First-principles data

formula	space group	system	functional	remark	result	experiment
ZnAlAsSe	R3m, rhombohedral	temperature: 300, grain: 20	r2SCAN+rVV10	-	maximum directional lattice thermal conductivity at room temperature from the Boltzmann transport equation with r2SCAN 20.12 W/(m·K); isotopically pure average lattice thermal conductivity at room temperature (r2SCAN, BTE) 19.84 W/(m·K); fractional four-phonon contribution to the inverse lifetime of heat-carrying phonons at room temperature from Boltzmann transport theory at the r2SCAN level 13.1 %; mean free path above which phonons carry half of the heat at room temperature (Boltzmann transport, r²SCAN) 87.6 nm; r2SCAN-BTE κ_l ∥ a at room temperature 20.12 W/(m·K); b-axis lattice thermal conductivity at room temperature from the Boltzmann transport equation with r2SCAN 20.12 W/(m·K)	-
LiBe2AlS4	Pc	temperature: 300, grain: 20	r²SCAN	-	maximum directional lattice thermal conductivity at room temperature from the Boltzmann transport equation with r2SCAN 29.18 W/(m·K); isotopically pure average lattice thermal conductivity at room temperature (r2SCAN, BTE) 27.62 W/(m·K); fractional four-phonon contribution to the inverse lifetime of heat-carrying phonons at room temperature from Boltzmann transport theory at the r2SCAN level 5.6 %; mean free path above which phonons carry half of the heat at room temperature (Boltzmann transport, r²SCAN) 165.4 nm; r2SCAN-BTE κ_l ∥ a at room temperature 29.06 W/(m·K); b-axis lattice thermal conductivity at room temperature from the Boltzmann transport equation with r2SCAN 25.19 W/(m·K)	-
MgCd2Sb2	I41/acd	temperature: 300	r2SCAN+rVV10	-	maximum directional lattice thermal conductivity at room temperature from the Boltzmann transport equation with r2SCAN 0.59 W/(m·K); isotopically pure average lattice thermal conductivity at room temperature (r2SCAN, BTE) 0.56 W/(m·K); fractional four-phonon contribution to the inverse lifetime of heat-carrying phonons at room temperature from Boltzmann transport theory at the r2SCAN level 19.8 %; mean free path above which phonons carry half of the heat at room temperature (Boltzmann transport, r²SCAN) 33.7 nm; r2SCAN-BTE κ_l ∥ a at room temperature 0.59 W/(m·K); b-axis lattice thermal conductivity at room temperature from the Boltzmann transport equation with r2SCAN 0.59 W/(m·K)	-
boron trioxide	Imm2, orthorhombic	temperature: 300	r²SCAN	-	maximum directional lattice thermal conductivity at room temperature from the Boltzmann transport equation with r2SCAN 198.73 W/(m·K); isotopically pure average lattice thermal conductivity at room temperature (r2SCAN, BTE) 145.82 W/(m·K); fractional four-phonon contribution to the inverse lifetime of heat-carrying phonons at room temperature from Boltzmann transport theory at the r2SCAN level 1.2 %; mean free path above which phonons carry half of the heat at room temperature (Boltzmann transport, r²SCAN) 100.7 nm; r2SCAN-BTE κ_l ∥ a at room temperature 198.73 W/(m·K); b-axis lattice thermal conductivity at room temperature from the Boltzmann transport equation with r2SCAN 121.82 W/(m·K)	B2O3 (amorphous): thermal conductivity 0.58 W/(m K) (300 K)
ordered Mg0.25Hg0.25Zn0.5S	I-42m, tetragonal	-	r²SCAN	-	maximum directional lattice thermal conductivity at room temperature from the Boltzmann transport equation with r2SCAN 3.96 W/(m·K)	-
GaSi4As	Imm2, orthorhombic	temperature: 300	r²SCAN	-	maximum directional lattice thermal conductivity at room temperature from the Boltzmann transport equation with r2SCAN 59.20 W/(m·K); isotopically pure average lattice thermal conductivity at room temperature (r2SCAN, BTE) 47.62 W/(m·K); fractional four-phonon contribution to the inverse lifetime of heat-carrying phonons at room temperature from Boltzmann transport theory at the r2SCAN level 6.2 %; mean free path above which phonons carry half of the heat at room temperature (Boltzmann transport, r²SCAN) 379.8 nm; r2SCAN-BTE κ_l ∥ a at room temperature 59.20 W/(m·K); b-axis lattice thermal conductivity at room temperature from the Boltzmann transport equation with r2SCAN 40.96 W/(m·K)	-
MgAl2SiN4	Pmn2_1, orthorhombic	temperature: 300, grain: 20	r²SCAN	-	maximum directional lattice thermal conductivity at room temperature from the Boltzmann transport equation with r2SCAN 105.72 W/(m·K); isotopically pure average lattice thermal conductivity at room temperature (r2SCAN, BTE) 106.61 W/(m·K); fractional four-phonon contribution to the inverse lifetime of heat-carrying phonons at room temperature from Boltzmann transport theory at the r2SCAN level 1.9 %; mean free path above which phonons carry half of the heat at room temperature (Boltzmann transport, r²SCAN) 262.1 nm; r2SCAN-BTE κ_l ∥ a at room temperature 102.48 W/(m·K); b-axis lattice thermal conductivity at room temperature from the Boltzmann transport equation with r2SCAN 98.46 W/(m·K)	-
PbSnTe2	R-3m	-	r2SCAN+rVV10	-	maximum directional lattice thermal conductivity at room temperature from the Boltzmann transport equation with r2SCAN 1.15 W/(m·K)	-
ZnPtF6	R-3	-	r²SCAN	-	maximum directional lattice thermal conductivity at room temperature from the Boltzmann transport equation with r2SCAN 8.59 W/(m·K)	-
K2Pd3Te4	Fddd	temperature: 300	r²SCAN	-	maximum directional lattice thermal conductivity at room temperature from the Boltzmann transport equation with r2SCAN 0.53 W/(m·K); isotopically pure average lattice thermal conductivity at room temperature (r2SCAN, BTE) 0.42 W/(m·K); fractional four-phonon contribution to the inverse lifetime of heat-carrying phonons at room temperature from Boltzmann transport theory at the r2SCAN level 17.0 %; mean free path above which phonons carry half of the heat at room temperature (Boltzmann transport, r²SCAN) 7.2 nm; r2SCAN-BTE κ_l ∥ a at room temperature 0.50 W/(m·K); b-axis lattice thermal conductivity at room temperature from the Boltzmann transport equation with r2SCAN 0.53 W/(m·K)	-
ScSbO4	Cmmm	temperature: 300	r²SCAN	-	maximum directional lattice thermal conductivity at room temperature from the Boltzmann transport equation with r2SCAN 52.46 W/(m·K); isotopically pure average lattice thermal conductivity at room temperature (r2SCAN, BTE) 34.60 W/(m·K); fractional four-phonon contribution to the inverse lifetime of heat-carrying phonons at room temperature from Boltzmann transport theory at the r2SCAN level 3.7 %; mean free path above which phonons carry half of the heat at room temperature (Boltzmann transport, r²SCAN) 66.2 nm; r2SCAN-BTE κ_l ∥ a at room temperature 20.15 W/(m·K); b-axis lattice thermal conductivity at room temperature from the Boltzmann transport equation with r2SCAN 30.62 W/(m·K)	-
barium triselenide	P-42_1m, tetragonal	-	r2SCAN+rVV10	-	maximum directional lattice thermal conductivity at room temperature from the Boltzmann transport equation with r2SCAN 1.35 W/(m·K)	-
molybdite (molybdenum(VI) oxide)	-	-	r2SCAN+rVV10	-	maximum directional lattice thermal conductivity at room temperature from the Boltzmann transport equation with r2SCAN 12.27 W/(m·K)	-
ZnGa4ON4	R3m, rhombohedral	temperature: 300, grain: 20	r²SCAN	-	maximum directional lattice thermal conductivity at room temperature from the Boltzmann transport equation with r2SCAN 74.01 W/(m·K); isotopically pure average lattice thermal conductivity at room temperature (r2SCAN, BTE) 72.17 W/(m·K); fractional four-phonon contribution to the inverse lifetime of heat-carrying phonons at room temperature from Boltzmann transport theory at the r2SCAN level 6.0 %; mean free path above which phonons carry half of the heat at room temperature (Boltzmann transport, r²SCAN) 124.7 nm; r2SCAN-BTE κ_l ∥ a at room temperature 74.01 W/(m·K); b-axis lattice thermal conductivity at room temperature from the Boltzmann transport equation with r2SCAN 74.01 W/(m·K)	-
chalcopyrite BeSnN2	-	temperature: 300	r2SCAN+rVV10	-	maximum directional lattice thermal conductivity at room temperature from the Boltzmann transport equation with r2SCAN 29.03 W/(m·K); isotopically pure average lattice thermal conductivity at room temperature (r2SCAN, BTE) 31.37 W/(m·K); fractional four-phonon contribution to the inverse lifetime of heat-carrying phonons at room temperature from Boltzmann transport theory at the r2SCAN level 1.7 %; mean free path above which phonons carry half of the heat at room temperature (Boltzmann transport, r²SCAN) 131.9 nm; r2SCAN-BTE κ_l ∥ a at room temperature 29.03 W/(m·K); b-axis lattice thermal conductivity at room temperature from the Boltzmann transport equation with r2SCAN 29.03 W/(m·K)	-
HfSn3O8	Cmmm, orthorhombic	temperature: 300	r²SCAN	-	maximum directional lattice thermal conductivity at room temperature from the Boltzmann transport equation with r2SCAN 36.69 W/(m·K); isotopically pure average lattice thermal conductivity at room temperature (r2SCAN, BTE) 30.51 W/(m·K); fractional four-phonon contribution to the inverse lifetime of heat-carrying phonons at room temperature from Boltzmann transport theory at the r2SCAN level 3.8 %; mean free path above which phonons carry half of the heat at room temperature (Boltzmann transport, r²SCAN) 84.6 nm; r2SCAN-BTE κ_l ∥ a at room temperature 27.00 W/(m·K); b-axis lattice thermal conductivity at room temperature from the Boltzmann transport equation with r2SCAN 25.09 W/(m·K)	-
ordered CsRb0.5K0.5HfMoN4	P2_1, monoclinic	temperature: 300	r²SCAN	-	maximum directional lattice thermal conductivity at room temperature from the Boltzmann transport equation with r2SCAN 0.91 W/(m·K); isotopically pure average lattice thermal conductivity at room temperature (r2SCAN, BTE) 0.88 W/(m·K); fractional four-phonon contribution to the inverse lifetime of heat-carrying phonons at room temperature from Boltzmann transport theory at the r2SCAN level 26.9 %; mean free path above which phonons carry half of the heat at room temperature (Boltzmann transport, r²SCAN) 5.1 nm; r2SCAN-BTE κ_l ∥ a at room temperature 0.90 W/(m·K); b-axis lattice thermal conductivity at room temperature from the Boltzmann transport equation with r2SCAN 0.86 W/(m·K)	-
wurtzite beryllium telluride	-	temperature: 300	r²SCAN	-	maximum directional lattice thermal conductivity at room temperature from the Boltzmann transport equation with r2SCAN 61.23 W/(m·K); isotopically pure average lattice thermal conductivity at room temperature (r2SCAN, BTE) 118.16 W/(m·K); fractional four-phonon contribution to the inverse lifetime of heat-carrying phonons at room temperature from Boltzmann transport theory at the r2SCAN level 10.4 %; mean free path above which phonons carry half of the heat at room temperature (Boltzmann transport, r²SCAN) 138.5 nm; r2SCAN-BTE κ_l ∥ a at room temperature 61.23 W/(m·K); b-axis lattice thermal conductivity at room temperature from the Boltzmann transport equation with r2SCAN 61.23 W/(m·K)	-
ScAlO3	Pnma	temperature: 300, grain: 20	r²SCAN	-	maximum directional lattice thermal conductivity at room temperature from the Boltzmann transport equation with r2SCAN 34.80 W/(m·K); isotopically pure average lattice thermal conductivity at room temperature (r2SCAN, BTE) 22.84 W/(m·K); fractional four-phonon contribution to the inverse lifetime of heat-carrying phonons at room temperature from Boltzmann transport theory at the r2SCAN level 3.0 %; mean free path above which phonons carry half of the heat at room temperature (Boltzmann transport, r²SCAN) 64.4 nm; r2SCAN-BTE κ_l ∥ a at room temperature 20.82 W/(m·K); b-axis lattice thermal conductivity at room temperature from the Boltzmann transport equation with r2SCAN 34.80 W/(m·K)	-
L21 Ru2TiGe	-	temperature: 300	r²SCAN	without scattering by electrons	maximum directional lattice thermal conductivity at room temperature from the Boltzmann transport equation with r2SCAN 26.29 W/(m·K); isotopically pure average lattice thermal conductivity at room temperature (r2SCAN, BTE) 33.48 W/(m·K); r2SCAN-BTE κ_l ∥ a at room temperature 26.29 W/(m·K); b-axis lattice thermal conductivity at room temperature from the Boltzmann transport equation with r2SCAN 26.29 W/(m·K); c-axis lattice thermal conductivity at room temperature from the Boltzmann transport equation with r2SCAN 26.29 W/(m·K)	thermal conductivity 11.2 W/(m K) (polycrystal, 300 K, less the electrons' part, PPMS thermal transport)
GaPSe4	P-42c, tetragonal	-	r2SCAN+rVV10	-	maximum directional lattice thermal conductivity at room temperature from the Boltzmann transport equation with r2SCAN 2.39 W/(m·K)	-
scandium sesquisulfide	C2/m, monoclinic	temperature: 300	r²SCAN	-	maximum directional lattice thermal conductivity at room temperature from the Boltzmann transport equation with r2SCAN 7.95 W/(m·K); isotopically pure average lattice thermal conductivity at room temperature (r2SCAN, BTE) 5.13 W/(m·K); fractional four-phonon contribution to the inverse lifetime of heat-carrying phonons at room temperature from Boltzmann transport theory at the r2SCAN level 6.2 %; mean free path above which phonons carry half of the heat at room temperature (Boltzmann transport, r²SCAN) 39.9 nm; r2SCAN-BTE κ_l ∥ a at room temperature 3.97 W/(m·K); b-axis lattice thermal conductivity at room temperature from the Boltzmann transport equation with r2SCAN 7.95 W/(m·K)	-
stannite-type Cu2ZnSiTe4	-	temperature: 300	r²SCAN	-	maximum directional lattice thermal conductivity at room temperature from the Boltzmann transport equation with r2SCAN 9.22 W/(m·K); isotopically pure average lattice thermal conductivity at room temperature (r2SCAN, BTE) 8.82 W/(m·K); fractional four-phonon contribution to the inverse lifetime of heat-carrying phonons at room temperature from Boltzmann transport theory at the r2SCAN level 15.3 %; mean free path above which phonons carry half of the heat at room temperature (Boltzmann transport, r²SCAN) 141.4 nm; r2SCAN-BTE κ_l ∥ a at room temperature 9.22 W/(m·K); b-axis lattice thermal conductivity at room temperature from the Boltzmann transport equation with r2SCAN 9.22 W/(m·K)	-
TlSe-type thallium indium diselenide	-	temperature: 300	r2SCAN+rVV10	-	maximum directional lattice thermal conductivity at room temperature from the Boltzmann transport equation with r2SCAN 1.49 W/(m·K); isotopically pure average lattice thermal conductivity at room temperature (r2SCAN, BTE) 0.76 W/(m·K); fractional four-phonon contribution to the inverse lifetime of heat-carrying phonons at room temperature from Boltzmann transport theory at the r2SCAN level 32.0 %; mean free path above which phonons carry half of the heat at room temperature (Boltzmann transport, r²SCAN) 4.0 nm; r2SCAN-BTE κ_l ∥ a at room temperature 0.39 W/(m·K); b-axis lattice thermal conductivity at room temperature from the Boltzmann transport equation with r2SCAN 0.39 W/(m·K)	-